First-principles data

With GFN1-xTB (tight binding), we obtain for NbMoS3Se in P3m1 (at 1.5 GPa) a volume of 17 Å³ per atom.

Calculations on trigonal InGa₄AlN₆ in P3m1, #156 ([0001] axis strained uniaxially by -2%) with GFN1-xTB (tight binding) yield an energy relative to the unstrained cell of 2.803 meV/atom and a uniaxial stress, positive in tension of -3.343 GPa.

With rigid-ion Morse (force field), we obtain for rhombohedral Al₂O₃ in R3̄, #148 ((0001) biaxial strain, ε = -1.5%) a volume of 8 Å³ per atom. In the lab, unstrained Al2O3 (R-3c) shows a volume of 8.47 Å³/atom (diffraction).

Calculations on hexagonal ScFe₆Sn₆ in P6/mmm, #191 with DFT (PBE) yield a formation energy of -0.1 eV per atom.

Calculations on Cr3Se4 in C2/m (on the lattice of Cr3Te4) with LAK yield a density of states within about 0.2 eV of the Fermi level of 0.295 states/eV per atom, a spin polarisation near the Fermi level of 100 % and a largest spin moment on one atom of 3.764 μB.

With DFT (PBEsol), we obtain for tetragonal CsPbClBr₂ in P4/mmm, #123 a calculated band gap of 1.7 eV. Experimentally, CsPbClBr2 (phase not stated) has a band gap of 2.57 eV (polycrystal).

Calculations on ReVS2Se2 in P3m1 with PBE+D3(BJ) yield a density of states within about 0.2 eV of the Fermi level of 0.849 states/eV per atom.

Calculations on cubic Ba₄HfZr₃O₁₂ in Im3̄m, #229 with HSE06@PBE yield a calculated smallest direct gap of 5.231 eV.

With SCAN, we obtain for orthorhombic TaTi₃Si₄ in Pmmm, #47 ((001) biaxial strain, ε = +1.6%) a density of states within about 0.2 eV of the Fermi level of 0.559 states/eV per atom.

With PW91, we obtain for rhombohedral Rb₄Au₇Sn₂ in R3̄m, #166 ((112̄0) biaxial strain, ε = +2.25%) a density of states within about 0.4 eV of the Fermi level of 0.265 states/eV per atom.

Calculations on orthorhombic Mg₃PAs in Cmme, #67 ([001] axis strained uniaxially by -1.2%) with hybrid DFT (HSE06) yield a calculated smallest direct gap of 1.316 eV.

Calculations on trigonal TaMoS₂Se₂ in P3m1, #156 with PBE+D3(BJ) yield a density of 7.155 g/cm³, a mean distance to the nearest neighbour of 2.476 Å, a lattice constant a of 3.290 Å, a lattice constant c of 12.35 Å and a mean distance from the Ta site to its 6 nearest neighbours of 2.515 Å.

Calculations on orthorhombic NaLiGa₂Se₄ in C222₁, #20 ([010] axis strained uniaxially by +0.5%) with PET-OMAD-S (machine-learned potential) yield a volume of 25 Å³ per atom.

Calculations on a free-standing 2D crystal of WS₂ with DFT (PBE) yield a density of states within about 0.2 eV of the Fermi level of 0.268 states/eV per atom.

Calculations on monoclinic YSc₂AlN₄ in Cm, #8 with PET-OMAD-S (machine-learned potential) yield a shear modulus (Hill average) of 126.6 GPa, a Young's modulus (Hill average) of 306.7 GPa, a Poisson's ratio (Hill average) of 0.211, a longitudinal speed of sound in a polycrystal of 8.493 km/s, a transverse speed of sound in a polycrystal of 5.140 km/s and an elastic Debye temperature of 752.9 K.

With PET-OMat-S (machine-learned potential), we obtain for RuCoRh in I4mm a shear modulus (Hill average) of 144.1 GPa, a Young's modulus (Hill average) of 353.8 GPa, an elastic constant C11 of 427.4 GPa, an elastic constant C12 of 54.30 GPa, an elastic constant C13 of 158.2 GPa and an elastic constant C33 of 349.6 GPa.